Relaxed structures from a DFT study of Pd on La's site in La2O3 (Ia-3)

They can include metastable forms and reference structures, such as a clean host or a free molecule. Learned potentials proposed many of the starting structures, and made any amorphous part.

A periodic cell (La31O48Pd, charge +1), relaxed in HSE06:
80
Lattice="0 0 -11.3787 0 11.3787 0 11.3787 0 0" pbc="T T T"
Pd 0.005 0.006 -11.373
La 5.695 0.006 -11.373
La 0.006 5.696 -11.373
La 5.695 5.695 -11.372
La 8.605 2.42 -11.337
La 2.83 3.163 -11.311
O 10.011 10.059 -10.486
O 4.165 1.482 -10.209
O 7.317 4.213 -10.212
O 1.584 7.231 -10.233
O 10.499 1.379 -10.047
O 1.331 10.5 -10
O 1.17 4.165 -9.897
O 6.873 7.306 -9.931
O 4.44 9.818 -9.923
O 7.231 1.146 -9.795
O 4.226 4.523 -9.786
O 9.935 6.951 -9.805
La 0.042 8.605 -8.96
La 5.734 2.86 -8.864
La 8.971 11.349 -8.593
La 3.163 0.068 -8.549
La 2.515 5.734 -8.52
La 8.219 5.716 -8.539
La 0.067 2.831 -8.216
La 5.672 8.55 -8.206
O 9.943 4.517 -7.294
O 4.223 6.873 -7.253
O 7.178 10.223 -7.306
O 1.481 1.17 -7.214
O 4.523 1.593 -7.152
O 6.874 4.126 -7.155
O 1.167 7.317 -7.166
O 10.245 9.807 -7.218
O 9.818 1.456 -6.939
O 1.593 4.227 -6.855
O 7.266 7.167 -6.863
O 4.084 9.944 -6.862
La 0.005 0.006 -5.683
La 5.695 0.006 -5.684
La 8.55 3.172 -5.706
La 0.005 5.696 -5.684
La 5.695 5.696 -5.683
La 2.841 8.219 -5.662
La 8.531 8.876 -5.721
La 2.86 2.515 -5.646
O 7.306 1.448 -4.506
O 4.125 4.224 -4.505
O 9.798 7.164 -4.512
O 1.573 9.935 -4.429
O 10.223 4.074 -4.201
O 4.516 7.265 -4.211
O 6.867 9.798 -4.215
O 9.909 10.22 -4.152
O 4.213 1.167 -4.062
O 1.146 1.585 -4.148
O 7.167 4.517 -4.114
O 1.448 6.873 -4.074
La 5.717 2.841 -3.16
La 11.324 8.56 -3.151
La 2.419 0.041 -2.774
La 3.171 5.674 -2.827
La 8.875 5.658 -2.847
La 8.228 11.324 -2.819
La 5.657 8.532 -2.503
La 11.348 2.786 -2.408
O 1.455 4.44 -1.561
O 7.163 6.868 -1.581
O 4.16 10.245 -1.572
O 10.221 7.226 -1.469
O 10.059 0.892 -1.367
O 6.951 1.573 -1.444
O 4.517 4.084 -1.435
O 0.892 10.012 -1.32
O 4.073 7.178 -1.155
O 7.226 9.91 -1.158
O 9.806 4.161 -1.134
O 1.378 1.331 -0.879
La 8.56 8.228 -0.055
La 2.786 8.972 -0.03

A periodic cell (La31O48Pd, net moment 1 μB), relaxed in HSE06:
80
Lattice="0 0 -11.3787 0 11.3787 0 11.3787 0 0" pbc="T T T"
Pd 11.351 0.034 -11.353
La 8.565 2.461 -11.334
La 2.812 3.152 -11.336
O 9.953 10.085 -10.436
O 4.13 1.483 -10.217
O 7.277 4.235 -10.217
O 1.566 7.208 -10.24
O 1.331 10.463 -10.015
O 10.229 1.63 -9.875
O 1.159 4.155 -9.912
O 6.861 7.307 -9.946
O 4.47 9.831 -9.921
O 7.16 1.157 -9.794
O 4.207 4.526 -9.805
O 9.918 6.944 -9.822
La 0.019 8.627 -8.981
La 5.698 2.861 -8.869
La 3.142 0.047 -8.575
La 8.933 0.028 -8.586
La 2.495 5.727 -8.536
La 8.202 5.718 -8.549
La 0.016 2.847 -8.209
La 5.67 8.561 -8.223
O 9.915 4.537 -7.288
O 4.222 6.865 -7.283
O 7.157 10.228 -7.298
O 1.465 1.168 -7.241
O 4.507 1.59 -7.165
O 6.854 4.126 -7.162
O 1.149 7.318 -7.191
O 10.223 9.811 -7.231
O 9.798 1.465 -6.868
O 7.255 7.166 -6.875
O 4.084 9.934 -6.879
O 1.597 4.243 -6.847
La 5.681 0.004 -5.697
La 11.374 0.001 -5.697
La 2.838 2.502 -5.658
La 8.536 3.173 -5.697
La 5.685 5.694 -5.697
La 11.375 5.688 -5.702
La 2.829 8.21 -5.703
La 8.528 8.877 -5.729
O 9.769 7.129 -4.558
O 1.568 9.923 -4.551
O 7.286 1.449 -4.515
O 4.112 4.22 -4.522
O 1.138 1.568 -4.157
O 10.217 4.062 -4.208
O 4.514 7.263 -4.232
O 6.859 9.796 -4.232
O 9.903 10.22 -4.15
O 4.21 1.153 -4.096
O 7.143 4.517 -4.113
O 1.454 6.837 -4.119
La 5.693 2.822 -3.173
La 11.362 8.532 -3.19
La 8.87 5.659 -2.863
La 3.167 5.668 -2.848
La 2.425 11.343 -2.798
La 8.226 11.334 -2.818
La 5.675 8.528 -2.526
La 11.349 2.758 -2.411
O 1.449 4.447 -1.573
O 7.161 6.858 -1.589
O 1.217 9.682 -1.574
O 4.224 10.238 -1.595
O 6.903 1.563 -1.469
O 4.506 4.078 -1.451
O 10.206 7.228 -1.485
O 10.017 0.941 -1.371
O 9.799 4.178 -1.153
O 4.097 7.151 -1.178
O 7.239 9.905 -1.172
O 1.393 1.305 -0.935
La 8.555 8.233 -0.061
La 2.804 8.918 -0.064
La 5.683 0.004 -0.006
La 5.683 5.692 -0.009
La 11.372 5.695 -0.008

A periodic cell (La31O48Pd, charge -1), relaxed in HSE06:
80
Lattice="0 0 -11.3787 0 11.3787 0 11.3787 0 0" pbc="T T T"
La 8.531 2.51 -11.325
La 2.806 3.133 -11.343
O 9.924 10.119 -10.38
O 4.104 1.478 -10.207
O 7.233 4.256 -10.21
O 1.571 7.182 -10.235
O 1.381 10.393 -10.041
O 1.162 4.139 -9.905
O 6.874 7.31 -9.936
O 4.513 9.826 -9.902
O 7.086 1.138 -9.787
O 4.194 4.518 -9.805
O 9.922 6.936 -9.816
O 9.863 2.002 -9.598
La 0.018 8.66 -8.992
La 5.677 2.852 -8.86
La 3.135 0.027 -8.586
La 8.92 0.097 -8.582
La 2.495 5.722 -8.534
La 8.205 5.702 -8.541
La 11.368 2.878 -8.172
La 5.691 8.566 -8.214
O 1.468 1.161 -7.256
O 4.237 6.856 -7.29
O 7.165 10.242 -7.284
O 4.503 1.587 -7.153
O 6.847 4.121 -7.153
O 9.908 4.574 -7.239
O 1.154 7.323 -7.196
O 10.224 9.821 -7.231
O 7.269 7.164 -6.867
O 4.099 9.926 -6.878
O 9.803 1.463 -6.757
O 1.616 4.259 -6.823
La 5.689 0.001 -5.694
La 11.377 0 -5.694
La 8.539 3.175 -5.67
La -0.001 5.687 -5.692
La 5.691 5.69 -5.69
La 2.834 8.204 -5.716
La 8.542 8.891 -5.73
La 2.832 2.487 -5.65
O 9.763 7.119 -4.563
O 1.571 9.917 -4.627
O 7.278 1.452 -4.503
O 4.108 4.216 -4.517
O 1.149 1.554 -4.153
O 10.22 4.053 -4.188
O 4.525 7.258 -4.23
O 6.869 9.794 -4.231
O 4.21 1.133 -4.1
O 7.138 4.52 -4.09
O 1.468 6.804 -4.146
O 9.91 10.219 -4.129
La 5.682 2.812 -3.169
La 0.006 8.499 -3.211
La 8.88 5.658 -2.852
La 3.171 5.676 -2.841
La 2.458 11.283 -2.8
La 8.243 11.348 -2.797
La 5.703 8.523 -2.525
La 11.359 2.718 -2.392
O 1.521 9.369 -1.791
O 1.453 4.442 -1.568
O 7.183 6.858 -1.574
O 4.294 10.241 -1.596
O 6.866 1.553 -1.483
O 10.216 7.237 -1.478
O 4.504 4.069 -1.448
O 9.994 0.986 -1.344
O 9.804 4.197 -1.15
O 4.144 7.125 -1.173
O 7.269 9.901 -1.174
O 1.452 1.259 -1.003
La 2.845 8.869 -0.057
La 5.686 0.002 -0.002
Pd 11.377 0 -0.003
La -0.001 5.688 -0.002
La 5.686 5.689 -0.002
La 8.572 8.247 -0.043

A periodic cell (La31O48Pd, charge -2, net moment 1 μB), relaxed in HSE06 with forces of up to 0.14 eV/Å left:
80
Lattice="0 0 -11.3787 0 11.3787 0 11.3787 0 0" pbc="T T T"
La 2.835 3.185 -11.372
La 11.375 5.676 -11.376
La 8.521 8.197 -11.357
La 2.876 8.817 -11.357
Pd 1.268 0.018 -11.307
O 4.11 1.479 -10.211
O 7.243 4.205 -10.245
O 1.585 7.123 -10.226
O 1.176 4.108 -9.899
O 6.819 7.227 -9.908
O 9.482 9.706 -9.938
O 4.555 9.774 -9.9
O 7.099 1.119 -9.818
O 4.226 4.528 -9.793
O 9.902 6.755 -9.805
O 9.967 1.85 -9.736
O 1.488 10.078 -9.681
La 5.697 2.82 -8.89
La 11.302 8.551 -8.897
La 8.88 0.039 -8.569
La 8.196 5.64 -8.552
La 3.169 11.37 -8.555
La 2.497 5.696 -8.537
La 11.354 2.837 -8.207
La 5.721 8.535 -8.195
O 1.476 1.15 -7.282
O 4.237 6.847 -7.28
O 7.152 10.232 -7.256
O 4.525 1.575 -7.165
O 9.909 4.547 -7.24
O 1.15 7.273 -7.157
O 6.848 4.084 -7.149
O 10.255 9.8 -7.105
O 7.296 7.14 -6.854
O 4.104 9.907 -6.856
O 9.828 1.479 -6.75
O 1.601 4.252 -6.828
La 0.001 -0.001 -5.686
La 2.833 2.499 -5.702
La 8.551 3.179 -5.663
La 5.698 5.685 -5.695
La 11.376 5.706 -5.684
La 2.832 8.196 -5.709
La 8.556 8.884 -5.694
La 5.692 11.372 -5.702
O 7.239 1.467 -4.555
O 4.106 4.223 -4.547
O 9.799 7.17 -4.519
O 1.597 9.902 -4.537
O 1.175 1.579 -4.253
O 6.836 9.765 -4.26
O 10.231 4.143 -4.225
O 4.522 7.263 -4.247
O 4.224 1.154 -4.128
O 7.156 4.534 -4.099
O 1.465 6.861 -4.098
O 9.919 10.208 -4.092
La 5.675 2.829 -3.188
La 0.006 8.56 -3.139
La 8.193 0.011 -2.85
La 3.175 5.679 -2.851
La 8.889 5.702 -2.833
La 2.532 11.35 -2.846
La 11.368 2.819 -2.516
La 5.707 8.519 -2.528
O 9.691 1.434 -1.883
O 1.486 4.559 -1.566
O 7.14 6.817 -1.603
O 4.276 10.179 -1.625
O 6.743 1.545 -1.483
O 4.521 4.099 -1.473
O 10.232 7.289 -1.458
O 1.317 9.71 -1.499
O 1.673 1.546 -1.299
O 4.112 7.125 -1.18
O 7.272 9.893 -1.17
O 9.798 4.279 -1.144
La 8.566 2.485 -0.041
La 5.695 5.667 -0.012
La 5.678 11.362 -0.019

A periodic cell (La31O48Pd, charge -3), relaxed in HSE06 with forces of up to 0.11 eV/Å left:
80
Lattice="0 0 -11.3787 0 11.3787 0 11.3787 0 0" pbc="T T T"
La 8.52 8.201 -11.363
La 2.816 8.872 -11.371
La 2.831 3.146 -11.339
Pd 1.437 0.223 -11.087
O 4.23 1.539 -10.191
O 7.253 4.225 -10.235
O 1.571 7.139 -10.216
O 1.17 4.134 -9.9
O 6.817 7.235 -9.915
O 9.467 9.698 -9.938
O 4.581 9.809 -9.9
O 7.117 1.125 -9.817
O 4.231 4.549 -9.772
O 9.9 6.76 -9.815
O 9.914 1.888 -9.711
O 1.505 10.093 -9.615
La 5.716 2.834 -8.882
La 11.308 8.576 -8.891
La 3.169 0.039 -8.583
La 8.868 0.036 -8.579
La 2.491 5.699 -8.541
La 8.201 5.66 -8.548
La 11.369 2.812 -8.239
La 5.706 8.552 -8.209
O 9.907 4.529 -7.26
O 4.234 6.849 -7.279
O 1.481 1.166 -7.248
O 1.14 7.266 -7.162
O 7.137 10.239 -7.25
O 4.533 1.601 -7.139
O 6.864 4.108 -7.134
O 10.235 9.798 -7.098
O 7.271 7.146 -6.857
O 4.109 9.898 -6.855
O 9.817 1.474 -6.76
O 1.602 4.238 -6.836
La 11.377 -0.001 -5.684
La 2.824 2.488 -5.678
La 8.549 3.168 -5.666
La 5.687 5.683 -5.691
La 11.371 5.675 -5.713
La 2.826 8.196 -5.72
La 8.536 8.879 -5.702
La 5.658 11.367 -5.692
O 7.224 1.462 -4.564
O 9.759 7.119 -4.563
O 1.574 9.899 -4.614
O 4.095 4.228 -4.528
O 6.824 9.765 -4.259
O 1.155 1.567 -4.232
O 10.23 4.12 -4.23
O 1.464 6.8 -4.152
O 4.525 7.265 -4.242
O 4.201 1.134 -4.106
O 7.138 4.524 -4.099
O 9.896 10.201 -4.105
La 5.656 2.821 -3.184
La 0.006 8.502 -3.201
La 8.193 0.016 -2.855
La 3.17 5.701 -2.825
La 8.871 5.679 -2.84
La 2.486 11.292 -2.792
La 11.377 2.803 -2.496
La 5.693 8.526 -2.516
O 9.682 1.435 -1.889
O 1.46 9.393 -1.728
O 1.483 4.571 -1.562
O 7.134 6.813 -1.603
O 4.303 10.209 -1.628
O 6.745 1.554 -1.491
O 4.524 4.1 -1.47
O 10.199 7.271 -1.485
O 1.712 1.56 -1.291
O 4.133 7.135 -1.154
O 7.282 9.893 -1.18
O 9.805 4.282 -1.143
La 8.56 2.495 -0.042
La 0.008 5.7 -0.01
La 5.678 5.667 -0.006
La 5.686 11.377 -0.01

A periodic cell (La31O48Pd, charge +3), relaxed in HSE06 with forces of up to 0.32 eV/Å left:
80
Lattice="0 0 -11.3787 0 11.3787 0 11.3787 0 0" pbc="T T T"
Pd 11.163 0.215 -11.371
La 8.502 2.502 -11.37
La 3.089 8.719 -11.359
La 2.815 3.172 -11.318
O 1.238 10.383 -10.571
O 9.9 10.219 -10.456
O 4.141 1.469 -10.21
O 7.292 4.223 -10.209
O 1.603 7.223 -10.214
O 10.383 1.536 -10.1
O 1.165 4.173 -9.905
O 6.858 7.294 -9.949
O 4.48 9.786 -9.888
O 7.18 1.177 -9.803
O 4.219 4.526 -9.819
O 9.933 6.979 -9.792
La 5.717 2.884 -8.863
La 11.371 8.519 -8.942
La 8.904 0.008 -8.56
La 3.281 0.09 -8.478
La 2.529 5.712 -8.52
La 8.211 5.705 -8.538
La 0.056 2.843 -8.22
La 5.705 8.516 -8.184
O 1.489 1.09 -7.289
O 9.938 4.505 -7.319
O 7.184 10.226 -7.293
O 4.523 1.552 -7.163
O 6.872 4.117 -7.159
O 4.218 6.87 -7.248
O 1.138 7.315 -7.194
O 10.256 9.804 -7.241
O 9.842 1.449 -6.912
O 1.584 4.189 -6.869
O 7.279 7.151 -6.861
O 4.105 9.941 -6.838
La 2.847 2.512 -5.657
La 8.548 3.16 -5.707
La 0 5.654 -5.723
La 5.692 5.676 -5.693
La 2.849 8.206 -5.669
La 8.535 8.871 -5.746
La 0.011 11.377 -5.684
La 5.719 11.36 -5.667
O 7.291 1.435 -4.514
O 4.109 4.193 -4.53
O 9.832 7.169 -4.532
O 1.593 9.917 -4.283
O 1.172 1.576 -4.168
O 10.212 4.088 -4.229
O 4.502 7.241 -4.233
O 6.88 9.787 -4.234
O 7.155 4.511 -4.111
O 1.438 6.835 -4.124
O 9.923 10.195 -4.148
O 4.181 1.128 -4.043
La 5.708 2.835 -3.172
La 11.287 8.436 -3.25
La 3.173 5.633 -2.863
La 8.852 5.652 -2.866
La 2.506 0.072 -2.799
La 8.206 11.322 -2.843
La 5.698 8.5 -2.57
La 11.335 2.837 -2.452
O 1.441 4.464 -1.575
O 7.19 6.876 -1.593
O 4.148 10.161 -1.57
O 6.889 1.561 -1.462
O 4.501 4.056 -1.459
O 10.239 7.27 -1.478
O 9.942 0.983 -1.366
O 9.784 4.205 -1.167
O 4.151 7.104 -1.18
O 7.209 9.904 -1.192
O 1.236 1.372 -0.925
O 0.979 10.014 -0.578
La 8.523 8.244 -0.069
La 5.706 0.017 -0.009
La 5.737 5.643 -0.024
La 0 5.684 -0.015

A periodic cell (La31O48Pd, charge +4, net moment 1 μB), relaxed in DD-RSH-CAM with forces of up to 0.29 eV/Å left:
80
Lattice="0 0 -11.3787 0 11.3787 0 11.3787 0 0" pbc="T T T"
La 8.495 2.496 -11.372
La 3.066 8.735 -11.353
Pd 11.072 0.149 -11.261
La 2.917 3.276 -11.286
O 9.829 10.244 -10.474
O 1.151 10.342 -10.461
O 4.113 1.486 -10.242
O 7.301 4.23 -10.211
O 1.597 7.214 -10.208
O 10.321 1.484 -10.054
O 6.878 7.306 -9.957
O 1.179 4.178 -9.911
O 4.468 9.795 -9.897
O 7.161 1.188 -9.807
O 4.235 4.55 -9.824
O 9.939 6.963 -9.815
La 5.734 2.886 -8.868
La 11.36 8.484 -8.92
La 8.868 0.018 -8.527
La 3.288 0.1 -8.473
La 2.523 5.721 -8.516
La 8.216 5.711 -8.54
La 0.062 2.852 -8.217
La 5.705 8.522 -8.19
O 1.491 1.11 -7.282
O 9.947 4.505 -7.31
O 4.223 6.874 -7.252
O 7.18 10.218 -7.286
O 4.52 1.564 -7.178
O 6.879 4.115 -7.171
O 1.136 7.303 -7.205
O 10.243 9.813 -7.244
O 9.84 1.451 -6.906
O 1.584 4.19 -6.875
O 7.276 7.154 -6.872
O 4.113 9.943 -6.844
La 2.855 2.524 -5.674
La 8.538 3.168 -5.727
La 0.016 5.665 -5.741
La 5.706 5.681 -5.699
La 2.865 8.189 -5.685
La 8.532 8.869 -5.743
La 5.738 11.364 -5.691
La 11.375 11.375 -5.706
O 7.303 1.442 -4.513
O 4.124 4.19 -4.531
O 9.838 7.158 -4.539
O 1.62 9.909 -4.338
O 10.24 4.069 -4.212
O 4.505 7.235 -4.234
O 6.886 9.799 -4.234
O 9.932 10.191 -4.155
O 4.199 1.112 -4.087
O 1.191 1.572 -4.135
O 7.173 4.505 -4.121
O 1.444 6.83 -4.13
La 11.281 8.421 -3.276
La 5.73 2.845 -3.189
La 2.581 0.019 -2.94
La 3.198 5.639 -2.879
La 8.845 5.673 -2.869
La 8.202 11.31 -2.847
La 5.694 8.512 -2.568
La 11.297 2.906 -2.544
O 1.442 4.387 -1.601
O 7.196 6.89 -1.601
O 4.123 10.171 -1.584
O 6.902 1.562 -1.469
O 4.542 4.098 -1.464
O 10.243 7.263 -1.496
O 9.978 0.954 -1.303
O 9.791 4.198 -1.199
O 4.144 7.125 -1.178
O 7.198 9.907 -1.201
O 1.184 1.296 -0.682
O 0.923 10.005 -0.458
La 8.518 8.237 -0.086
La 5.702 0.023 -0.014
La 0.002 5.683 -0.02
La 5.763 5.681 -0.029

A periodic cell (La31O48Pd, charge +3, net moment 2 μB), relaxed in DD-RSH-CAM with forces of up to 0.11 eV/Å left:
80
Lattice="0 0 -11.3787 0 11.3787 0 11.3787 0 0" pbc="T T T"
La 8.553 2.434 -11.366
Pd 11.219 0.033 -11.337
La 2.926 3.261 -11.28
O 9.955 10.106 -10.534
O 4.158 1.499 -10.233
O 7.308 4.211 -10.221
O 1.561 7.247 -10.222
O 10.392 1.365 -10.077
O 1.128 10.665 -9.988
O 1.183 4.168 -9.909
O 6.879 7.31 -9.948
O 4.367 9.806 -9.939
O 7.196 1.157 -9.811
O 4.231 4.544 -9.813
O 9.93 6.919 -9.81
La 5.754 2.873 -8.873
La 11.346 8.465 -8.907
La 8.914 11.353 -8.578
La 3.273 0.101 -8.477
La 2.509 5.727 -8.51
La 8.207 5.704 -8.54
La 0.067 2.845 -8.209
La 5.68 8.533 -8.207
O 1.486 1.136 -7.262
O 9.941 4.508 -7.288
O 4.213 6.873 -7.258
O 7.174 10.211 -7.3
O 4.535 1.579 -7.165
O 6.885 4.114 -7.166
O 1.137 7.29 -7.185
O 10.235 9.796 -7.246
O 9.825 1.44 -6.951
O 1.582 4.203 -6.866
O 7.253 7.154 -6.875
O 4.116 9.937 -6.85
La 2.864 2.51 -5.652
La 8.539 3.157 -5.72
La 0.006 5.693 -5.695
La 5.692 5.681 -5.696
La 2.854 8.192 -5.675
La 8.532 8.853 -5.729
La 5.721 11.37 -5.675
La 11.372 11.369 -5.715
O 7.307 1.437 -4.503
O 4.119 4.201 -4.512
O 9.813 7.157 -4.505
O 1.599 9.917 -4.431
O 10.235 4.065 -4.202
O 4.504 7.24 -4.224
O 6.888 9.792 -4.224
O 9.925 10.2 -4.168
O 4.203 1.143 -4.076
O 1.161 1.565 -4.148
O 7.169 4.503 -4.135
O 1.446 6.869 -4.082
La 5.727 2.836 -3.177
La 11.31 8.537 -3.161
La 3.182 5.658 -2.864
La 8.85 5.674 -2.861
La 2.465 11.352 -2.899
La 8.222 11.305 -2.834
La 11.301 2.862 -2.53
La 5.673 8.527 -2.546
O 1.445 4.36 -1.592
O 7.167 6.883 -1.596
O 4.153 10.212 -1.607
O 6.932 1.552 -1.457
O 10.223 7.222 -1.478
O 4.542 4.119 -1.443
O 10.052 0.865 -1.339
O 9.805 4.159 -1.181
O 4.068 7.186 -1.161
O 7.208 9.898 -1.182
O 0.942 10.09 -1.205
O 1.258 1.269 -0.675
La 8.539 8.223 -0.082
La 2.873 8.858 -0.083
La 5.689 0 -0.018
La 5.741 5.706 -0.009
La 11.373 5.666 -0.021

A periodic cell (La31O48Pd, charge +2, net moment 1 μB), relaxed in DD-RSH-CAM:
80
Lattice="0 0 -11.3787 0 11.3787 0 11.3787 0 0" pbc="T T T"
La 8.618 2.4 -11.354
La 2.918 3.28 -11.279
Pd 11.336 11.31 -11.298
O 10.003 10.05 -10.521
O 4.131 1.497 -10.252
O 7.325 4.212 -10.216
O 1.572 7.221 -10.23
O 10.485 1.295 -10.023
O 1.26 10.457 -9.973
O 1.18 4.178 -9.897
O 6.884 7.313 -9.945
O 4.42 9.835 -9.934
O 7.223 1.152 -9.807
O 4.238 4.546 -9.805
O 9.936 6.937 -9.829
La 0.024 8.576 -8.951
La 5.755 2.863 -8.878
La 8.22 5.716 -8.551
La 8.957 11.349 -8.579
La 3.171 0.073 -8.544
La 2.507 5.744 -8.508
La 0.074 2.835 -8.208
La 5.677 8.557 -8.217
O 9.944 4.513 -7.289
O 4.224 6.883 -7.26
O 7.173 10.217 -7.3
O 1.481 1.179 -7.211
O 4.519 1.59 -7.178
O 6.878 4.117 -7.17
O 1.165 7.306 -7.175
O 10.23 9.808 -7.219
O 9.819 1.449 -6.938
O 1.583 4.225 -6.857
O 7.259 7.162 -6.876
O 4.088 9.944 -6.873
La 5.702 0.003 -5.702
La 11.371 -0.001 -5.706
La 2.871 2.516 -5.661
La 8.537 3.172 -5.726
La 0.009 5.714 -5.703
La 5.697 5.694 -5.697
La 2.853 8.204 -5.681
La 8.521 8.869 -5.723
O 7.302 1.451 -4.51
O 4.137 4.216 -4.508
O 9.8 7.16 -4.51
O 1.595 9.928 -4.442
O 10.234 4.068 -4.197
O 4.515 7.259 -4.223
O 6.875 9.811 -4.219
O 9.918 10.212 -4.16
O 4.207 1.149 -4.082
O 1.163 1.572 -4.128
O 7.173 4.509 -4.133
O 1.448 6.872 -4.083
La 5.729 2.844 -3.176
La 11.316 8.546 -3.157
La 8.856 5.679 -2.857
La 2.454 11.359 -2.886
La 3.192 5.683 -2.849
La 8.23 11.319 -2.832
La 11.306 2.874 -2.52
La 5.652 8.54 -2.514
O 1.458 4.374 -1.584
O 7.169 6.888 -1.595
O 4.14 10.252 -1.586
O 6.973 1.569 -1.454
O 10.218 7.221 -1.483
O 4.548 4.123 -1.442
O 10.132 0.921 -1.341
O 0.897 10.02 -1.283
O 9.805 4.162 -1.17
O 4.078 7.188 -1.169
O 7.218 9.916 -1.176
O 1.331 1.218 -0.634
La 8.554 8.223 -0.071
La 5.692 0.008 -0.006
La 5.731 5.723 -0.01
La 11.374 5.693 0
La 2.779 8.961 -0.031

A periodic cell (La31O48Pd, charge +1), relaxed in DD-RSH-CAM:
80
Lattice="0 0 -11.3787 0 11.3787 0 11.3787 0 0" pbc="T T T"
Pd 0.006 0.006 -11.372
La 5.694 0.006 -11.374
La 0.005 5.695 -11.372
La 5.694 5.696 -11.371
La 8.61 2.407 -11.34
La 2.83 3.169 -11.306
O 10.027 10.069 -10.494
O 4.17 1.484 -10.206
O 7.314 4.212 -10.208
O 1.579 7.236 -10.232
O 10.508 1.363 -10.057
O 1.321 10.508 -10.016
O 1.173 4.169 -9.895
O 6.876 7.304 -9.931
O 4.434 9.825 -9.922
O 7.235 1.146 -9.801
O 4.226 4.52 -9.787
O 9.934 6.958 -9.812
La 0.039 8.61 -8.972
La 5.738 2.86 -8.869
La 8.984 11.354 -8.597
La 3.168 0.074 -8.548
La 2.509 5.737 -8.519
La 8.215 5.716 -8.54
La 0.073 2.832 -8.21
La 5.67 8.549 -8.201
O 9.944 4.515 -7.291
O 7.179 10.217 -7.305
O 1.483 1.173 -7.209
O 4.52 1.592 -7.152
O 6.876 4.131 -7.156
O 4.222 6.875 -7.249
O 1.171 7.315 -7.166
O 10.243 9.811 -7.223
O 9.825 1.457 -6.944
O 1.592 4.227 -6.858
O 7.263 7.169 -6.867
O 4.087 9.945 -6.864
La 0.006 0.005 -5.683
La 5.696 0.007 -5.685
La 8.549 3.177 -5.708
La 0.006 5.694 -5.683
La 5.697 5.698 -5.681
La 2.842 8.215 -5.662
La 8.529 8.882 -5.723
La 2.861 2.509 -5.641
O 7.303 1.448 -4.502
O 4.13 4.223 -4.503
O 9.801 7.164 -4.511
O 1.567 9.933 -4.422
O 10.217 4.075 -4.2
O 4.512 7.262 -4.209
O 6.868 9.801 -4.215
O 9.908 10.218 -4.157
O 4.212 1.171 -4.064
O 1.147 1.579 -4.143
O 7.169 4.513 -4.117
O 1.447 6.876 -4.076
La 5.717 2.84 -3.164
La 11.317 8.559 -3.156
La 2.406 0.038 -2.77
La 3.176 5.672 -2.829
La 8.881 5.657 -2.849
La 8.222 11.317 -2.82
La 5.656 8.53 -2.497
La 11.351 2.781 -2.395
O 1.456 4.434 -1.554
O 7.163 6.869 -1.578
O 4.155 10.243 -1.569
O 10.218 7.222 -1.471
O 10.069 0.884 -1.351
O 6.958 1.567 -1.445
O 4.514 4.088 -1.434
O 0.884 10.028 -1.309
O 4.075 7.179 -1.161
O 7.222 9.908 -1.16
O 9.81 4.156 -1.136
O 1.362 1.321 -0.871
La 8.56 8.222 -0.062
La 2.781 8.985 -0.026

A periodic cell (La31O48Pd, net moment 1 μB), relaxed in DD-RSH-CAM:
80
Lattice="0 0 -11.3787 0 11.3787 0 11.3787 0 0" pbc="T T T"
Pd 11.345 0.04 -11.349
La 8.566 2.455 -11.326
La 2.81 3.158 -11.333
O 9.967 10.101 -10.443
O 4.131 1.484 -10.219
O 7.272 4.235 -10.208
O 1.562 7.213 -10.241
O 1.322 10.475 -10.038
O 10.218 1.634 -9.864
O 1.165 4.16 -9.91
O 6.867 7.307 -9.944
O 4.465 9.842 -9.918
O 7.159 1.159 -9.795
O 4.202 4.519 -9.812
O 9.921 6.957 -9.824
La 0.025 8.641 -8.995
La 5.696 2.86 -8.873
La 8.942 0.031 -8.591
La 3.147 0.057 -8.576
La 2.49 5.73 -8.536
La 8.197 5.719 -8.548
La 0.015 2.846 -8.204
La 5.666 8.561 -8.217
O 9.915 4.536 -7.287
O 4.219 6.868 -7.278
O 7.155 10.219 -7.297
O 1.466 1.173 -7.236
O 4.5 1.589 -7.164
O 6.854 4.13 -7.164
O 1.156 7.316 -7.193
O 10.222 9.816 -7.237
O 9.8 1.464 -6.871
O 7.252 7.168 -6.879
O 4.083 9.935 -6.886
O 1.599 4.246 -6.849
La 5.684 0.001 -5.699
La 11.373 0.002 -5.697
La 2.837 2.494 -5.653
La 8.535 3.178 -5.701
La 5.684 5.693 -5.696
La 11.372 5.688 -5.699
La 2.831 8.206 -5.702
La 8.527 8.886 -5.732
O 9.764 7.127 -4.557
O 7.286 1.45 -4.511
O 4.115 4.216 -4.517
O 1.567 9.926 -4.55
O 10.206 4.06 -4.206
O 4.512 7.258 -4.229
O 6.865 9.796 -4.227
O 9.903 10.218 -4.153
O 4.215 1.159 -4.101
O 1.139 1.561 -4.147
O 7.148 4.513 -4.117
O 1.456 6.838 -4.123
La 5.697 2.823 -3.178
La 11.364 8.528 -3.2
La 8.878 5.655 -2.863
La 3.171 5.666 -2.85
La 2.42 11.338 -2.794
La 8.219 11.329 -2.819
La 5.673 8.526 -2.518
La 11.344 2.749 -2.394
O 1.447 4.434 -1.57
O 7.165 6.863 -1.585
O 1.238 9.667 -1.594
O 4.226 10.238 -1.593
O 6.911 1.556 -1.471
O 4.503 4.079 -1.451
O 10.203 7.224 -1.488
O 10.018 0.935 -1.344
O 9.8 4.172 -1.151
O 4.099 7.148 -1.184
O 7.241 9.903 -1.176
O 1.371 1.291 -0.926
La 8.555 8.225 -0.066
La 2.805 8.924 -0.069
La 5.685 0.003 -0.009
La 5.685 5.694 -0.007
La 11.372 5.694 -0.009
